MACE-MPA-0 (machine-learned potential) predicts that CoCuAs2P2 (space group P-1, triclinic) (2/2 superlattice) has a volume of 16 Å³/atom.
PET-OMAD-S (machine-learned potential) predicts that AlBP2 (space group P3m1, trigonal) has a formation energy of -0.2 eV/atom.
r2SCAN+D3(BJ) predicts that a nanosheet of SiSSe (double layer, interlayer rotation 180°, Se at the Si top site) has a calculated band gap of 0.7 eV.
r2SCAN meta-GGA predicts that PdAuBi8 (space group C222, orthorhombic) has a density of states within about 0.4 eV of the Fermi level of 0.520 states/eV per atom.
DFT (PBEsol) predicts that La6LuSc (space group Pmm2, orthorhombic) (3/3 superlattice) has a volume of 32 Å³/atom.
DFT (PBEsol) gives CoNiCu2 (space group P3m1, trigonal) a net magnetic moment of 0.6 μB/atom.
DFT (PBE) predicts that Na2Bi2S3Te (space group Cm, monoclinic) has a lattice constant a of 14.28 Å, a lattice constant b of 4.176 Å, a lattice constant c of 7.258 Å, a density of 5.350 g/cm³, a mean distance to the nearest neighbour of 2.869 Å and a β of the conventional cell of 99.49 °.
PET-MAD-S 1.6+D3(BJ) (machine-learned potential) predicts that MgZnTe2 (space group P-4m2, tetragonal) has a formation energy of -0.8 eV/atom.
r2SCAN meta-GGA gives LaYO3 (space group P3m1, trigonal) (1/1 superlattice) a mean electron effective mass of 0.87 m_e.
DFT (PBE) predicts that Li2AgAuPd2O4 (space group Pmm2, orthorhombic) (2/2 superlattice) has a volume of 13 Å³/atom.
rigid-ion Morse (force field) predicts that rutile SnO2 has a volume of 12 Å³/atom. As measured, it has a volume of 11.91 Å³/atom (diffraction).
DFT (PBEsol) predicts that MnCoPtNi (space group P4mm, tetragonal) has a density of states within about 0.4 eV of the Fermi level of 1.185 states/eV per atom, a spin polarisation near the Fermi level of -38.66 % and a largest spin moment on one atom of 3.345 μB.
PBE0@PBE gives InGaAl4P2As4 (space group Pmm2, orthorhombic) (2/2 superlattice) (remark: doubtful: differences from other cells or methods may come from unequal k-meshes, smearings or other settings) a calculated band gap of 2.8 eV.
r2SCAN meta-GGA gives PdGe (space group P63/mmc) a density of 8.818 g/cm³, a mean distance to the nearest neighbour of 2.566 Å, a lattice constant a of 3.690 Å, a lattice constant c of 5.719 Å and a mean distance from Pd to its 6 nearest neighbours of 2.566 Å.
DFT-LDA gives a sheet of NbS2 (two layers, parallel, S over a hollow) a work function of 6.4 eV.
r2SCAN meta-GGA gives Cd4TeSSe2 (space group P3m1, trigonal) (2/2 superlattice) a formation energy of -0.7 eV/atom.
DFT (PBEsol) gives FeNiB2 (space group Pmc21, orthorhombic) a density of states within about 0.4 eV of the Fermi level of 0.414 states/eV per atom.
AM05 gives Zn2SeS (space group P3m1, trigonal) (2/2 superlattice) a mean electron effective mass of 0.14 m_e.
DFT-LDA gives a nanosheet of VS2 (2L, θ = 180°, S atop S) a density of states within about 0.2 eV of the Fermi level of 0.912 states/eV per atom and a largest spin moment on one atom of 0.003 μB.
PBE+D3(BJ) gives a nanosheet of CdSc2Se4 (bilayer, parallel stacking, Se above subsurface Se) a binding energy of the two layers of 0.285 J/m².
MACE-MPA-0 (machine-learned potential) gives KAgTa2O6 (space group P4/mmm) (2 + 2 superlattice) a volume of 13 Å³/atom.
DFT (PBE) predicts that NaAgCl2 (space group P4/nmm, tetragonal) (2/2 superlattice) (remark: doubtful: it includes the strain energy of another functional's geometry) has a formation energy of -1.3 eV/atom.
LDA (VWN) gives NbAl5 (space group P6322, hexagonal) (remark: doubtful) a density of states within about 0.4 eV of the Fermi level of 0.499 states/eV per atom.
r2SCAN meta-GGA predicts that TiMoSiGe (space group P3m1) (1 + 1 superlattice) has a density of 6.561 g/cm³, a mean distance to the nearest neighbour of 2.569 Å, a lattice constant a of 3.030 Å, a lattice constant c of 7.782 Å, a mean distance from Ge to its 12 nearest neighbours of 2.849 Å and a mean distance from Si to its 12 nearest neighbours of 2.799 Å.